DFT results

PET-MAD-S 1.6 (machine-learned potential) predicts that Hg6SeTe5 (space group No. 65) has an E_form of -0.06 eV per atom.

r2SCAN gives Cd4CI4 (space group No. 139) an E_form of 0.07 eV per atom.

RPBE predicts that In2GaAl3N6 (space group P31m) (remark: doubtful: it includes the strain energy of another functional's geometry) has an E_form of -0.66 eV per atom.

PET-OMat-S (machine-learned potential) gives NbW2C3 (space group No. 194) an E_form of -0.05 eV per atom.

r2SCAN predicts that AlPN2 (space group No. 51) (remark: doubtful: it includes the strain energy of another functional's geometry) has an E_form of -0.21 eV per atom.

PET-OMAD-S (machine-learned potential) gives W2CTa (space group No. 166) an E_form of 0.02 eV per atom.

PBEsol gives TiMoN2 (space group No. 156) an E_form of -1.19 eV per atom.

PBE gives TiCd2 (space group No. 194) an E_form of 0.17 eV per atom.

r2SCAN+rVV10 predicts that HfZr2In (space group No. 225) (remark: doubtful: it includes the strain energy of another functional's geometry) has an E_form of -0.08 eV per atom.

LAK gives Pb2MoO5 (space group No. 12) an E_form of -2.01 eV per atom. Measurements on Pb2MoO5 (C2/m) find a formation enthalpy of -1274 kJ/mol (298.15 K, solution calorimetry).

PBE+U predicts that RbNa7Co2O6 (space group No. 12) has an E_form of -1.49 eV per atom.

PBE predicts that InGaAs2 (space group Cm) (Cm order with 61% unlike pairs) has an E_form of -0.28 eV per atom.

PBEsol predicts that Ga3PAsSb (space group Imm2) has an E_form of -0.23 eV per atom.

rev-vdW-DF2 gives Ge2SSe (space group R-3m) (remark: doubtful: it includes the strain energy of another functional's geometry) an E_form of -0.34 eV per atom.

WC predicts that PbBi6Te10 (space group No. 166) (remark: doubtful: it includes the strain energy of another functional's geometry) has an E_form of -0.24 eV per atom. Experiment gives PbBi6Te10 (R-3m) a formation enthalpy of -333 kJ/mol (298 K).

PBE gives BaAg4La (space group No. 216) (remark: doubtful: it includes the strain energy of another functional's geometry) an E_form of -0.12 eV per atom.